Simulation summary

crystal, space group, case, method, remark, result, lab value
chromium aluminum oxide (CrAl₃O₆), R3, -, GGA-PBE, -, largest spin moment on one atom 2.389 μB, -
CrVO4-type PVO4, Cmcm, spins alternating (001) planes, DFT-LDA, -, largest spin moment on one atom 1.710 μB, "PVO4 (Cmcm): ordered moment 0.8 μB (for V, at 2 K, by neutron diffraction, on a powder)"
europium cerium oxide (Eu₃CeO₄), Amm2, under 15 GPa pressure, HSE, -, largest spin moment on one atom 6.526 μB, -
V-Pd-Zn-Al compound V₆Pd₇Zn₈Al₈, Fm3̄m, -, GGA-PBE, -, largest spin moment on one atom 0.010 μB, -
hedenbergite (CaFeO₆Si₂), -, -, r²SCAN, -, largest spin moment on one atom 3.681 μB, -
titanium cobalt germanide (Ti₄CoGe₇), I4̄m2, -, GGA-PBE, -, largest spin moment on one atom 1.020 μB, -
FFeO, Pmn2₁, (001) in-plane biaxial strain of -1.2%, r²SCAN, -, "largest spin moment on one atom 3.979 μB; energy relative to the unstrained cell 1.988 meV/atom; mean in-plane stress, positive in tension -2.296 GPa", "unstrained FFeO (tetragonal, P42/mnm): ordered moment 4.8 μB (for Fe, neutron diffraction)"
indium chromium tin oxide (In₆CrSn₂O₉), Fm3̄m, -, r²SCAN, -, largest spin moment on one atom 3.890 μB, -
calcium iron sulfide (CaFe₂S₄), I4₁/amd, -, GGA-PBE, -, largest spin moment on one atom 1.256 μB, -
scandium chromium oxide (ScCrO₃), P4mm, under 3 GPa pressure, GGA-PBEsol, -, largest spin moment on one atom 2.596 μB, "ScCrO3 (Pnma): ordered moment 2.7 μB (for Cr, at 1.5 K, by neutron diffraction, on a powder)"
Cs3CoF6, Fm-3m, -, r²SCAN, not the ground state, largest spin moment on one atom 3.104 μB, -
manganese iron fluoride (MnFeF₄), Cmmm, -, r²SCAN, -, largest spin moment on one atom 4.182 μB, -